First-principles data

| crystal | space group | system | theory | remark | result | observed |
|---|---|---|---|---|---|---|
| MoSeS | P-3m1 | +2.4% biaxial strain in the (0001) plane | GFN1-xTB (tight binding) | doubtful: it relaxed to a cell whose proportions differ from the given one's by over 8% | mean atomic volume 19.9 Å^3/atom | - |
| CuZn2O3 | C2 | - | WC | doubtful: it includes the strain energy of another functional's geometry | formation energy per atom -1.05 eV atom⁻¹ | - |
| GeBi2Te4 | - | 2D slab, in-plane strain: +0.8%, biaxial | GGA-PBEsol | - | mean nearest-neighbour (NN) spacing 3.007 Å; thickness d from the bottommost to the topmost atom 11.03 Å; shortest center-to-vertex distance in the Bi coordination polyhedron 3.033 Å; distance from Bi to its farthest first-shell neighbor 3.227 Å | - |
| rocksalt scandium nitride | Fm-3m | - | rSCAN | - | mean atomic volume 11.4 Å^3/atom | volume = 11.39 Å³/atom (diffraction) |